Computed values

Q: What does r2SCAN+D3(BJ)-ATM give for monoclinic MgZnGa4O8 in #12?
A: The calculated maximum gap around the Fermi energy is 2.386 eV and the calculated HOMO-LUMO energy gap ΔEHL is 2.386 eV.
In the lab, Zn0.5Mg0.5Ga2O4 (alloy, spinel, Fd-3m) shows a band gap of 4.75 eV (single crystal).

Task: estimate the PBEsol result for orthorhombic ordered Sn0.75Si0.25O2 in #71.
Answer: static dielectric constant ε0 15

Task: estimate the r²SCAN result for Sn substituting for Ru in Ba3ZrRu2O9 in P63/mmc (1 in 4).
Answer: lattice constant a 5.838 angstrom, c-axis length 14.42 angstrom, average of the 6 shortest interatomic distances from the doping site 2.061 angstrom and relative change in volume per atom 2.273 %

Task: estimate the PBEsol result for a neutral francium vacancy (V_Fr) in orthorhombic FrAgS in #63 (24-atom cell) (remark: doubtful: the moment doesn't fit the electron count, so bands are partly filled on this k-mesh).
Answer: calculated maximum gap around the Fermi energy 1.755 eV and calculated HOMO-LUMO energy gap ΔEHL 0.000 eV

Task: estimate the HSE06 result for monoclinic SrCaMg4O6 in #5.
Answer: ΔHf -2.7 eV atom⁻¹

Q: What does r²SCAN give for a (110)-oriented monoclinic Ca2La3Ir2 surface in #12 (11.2 Å film)?
A: The average nearest-neighbor distance is 2.801 angstrom, the extent of the slab's atomic coordinates along the surface normal is 9.971 angstrom and the shortest nearest-neighbor distance is 2.636 angstrom.

Q: What does r²SCAN give for a neutral molybdenum self-interstitial (Mo_i) in tetragonal SrMo2Si2C in #123 (24-atom cell)?
A: The density of electronic states g(E) within roughly 0.4 eV on either side of the Fermi level is 0.450 states/eV per atom.

Q: What does r²SCAN give for tetragonal Sc5Ag4Zn in #123?
A: The volume per atom is 20 Å³/atom.

Q: What does SevenNet-l3i5 (machine-learned potential) give for zinc substituting for gallium (Zn_Ga) (site 2 of 3) in tetragonal Y2RuNi3Ga4 in #115 (1 in 16)?
A: The substitution energy E_sub is 0.4 eV.

Q: What does rVV10 give for a neutral selenium vacancy (V_Se) (site 1 of 2) in monoclinic PtSeTe in #12 (36-atom cell)?
A: The density of electronic states g(E) within roughly 0.4 eV on either side of the Fermi level is 0.344 states/eV per atom.

Task: estimate the r²SCAN result for titanium substituting for yttrium (Ti_Y) (6-fold site) in rhombohedral Y7FeI12 in #148 (1 in 14).
Answer: net spin magnetization integrated over the cell 1 Bohr magnetons and maximum local spin moment 1.936 Bohr magnetons

Q: What does rVV10 give for Bi substituting for Se (site 2 of 6) in In3AlSe6 in Cm (1 in 18) (remark: doubtful)?
A: The substitution energy E_sub is 1.0 eV.

Q: What does HSE06 give for a neutral titanium-on-molybdenum antisite defect (Ti_Mo) (site 1 of 5) in orthorhombic Ti2VMo5N4 in #25 (24-atom cell, from the pure elements) (remark: doubtful: it includes the strain energy of another functional's geometry)?
A: The E_f is -1.8 eV.

Task: estimate the HSE06 result for triclinic K2Sn4Se5S3 in #1.
Answer: mean nearest-neighbour (NN) separation for sulfur 2.379 angstrom

Task: estimate the r²SCAN result for the (11-20) surface of Hf4GeC2Bi in P-6m2 (8.3 Å film).
Answer: work function 3.9 eV

Task: estimate the PBEsol result for a (11-20)-oriented rhombohedral Zn5SSe3Te surface in #160 (4.0 Å film).
Answer: E_vac − E_VBM 5.7 eV

Q: What does r²SCAN give for hexagonal URuGa in #189?
A: The density of electronic states g(E) within roughly 0.2 eV on either side of the Fermi level is 1.023 states/eV per atom, the spin polarisation near the Fermi level is 16.25 % and the maximum local spin moment is 1.873 Bohr magnetons.

Q: What does r²SCAN give for a neutral aluminum-on-copper antisite defect (Al_Cu) in tetragonal Ru2CuAl3 in #123 (24-atom cell)?
A: The density of electronic states g(E) within roughly 0.4 eV on either side of the Fermi level is 0.314 states/eV per atom.

Task: estimate the HSE06 result for a (001)-oriented monoclinic RuInO4 surface in #13 (10.4 Å film) (remark: not the ground state).
Answer: calculated Eg 1.7 eV

Task: estimate the HSE06 result for a sheet of trigonal PbI2 in #156 (1 layer).
Answer: calculated smallest direct gap 3.650 eV
Experimentally, PbI2 (R-3m) has a band gap of 2.8 eV (film, 2 layers, scanning tunnelling spectroscopy).

Task: estimate the HSE06 result for a (001) film of Mg3PtPd (about 9 Å thick ({110} on the underlying tetragonal axes), with Zn for the outermost Mg).
Answer: density of electronic states g(E) within roughly 0.2 eV on either side of the Fermi level 0.332 states/eV per atom

Q: What does r²SCAN give for a neutral gold vacancy (V_Au) in hexagonal Y2AuCuSi2 in #187 (24-atom cell)?
A: The average outward movement of the atoms coordinating the defect site is -0.119 angstrom and the maximum host-atom displacement Δr_max is 0.119 angstrom.

Q: What does r²SCAN give for tetragonal MgMnSi in #129 (remark: doubtful)?
A: The minimum optical phonon frequency ω_min at the Γ point (imaginary modes negative) is 182.1 cm⁻¹.

Q: What does r2SCAN+D3(BJ) give for a neutral nitrogen interstitial (N_i) in monoclinic ScHf3Te8 in #12 (24-atom cell)?
A: The maximum host-atom displacement Δr_max is 0.578 angstrom.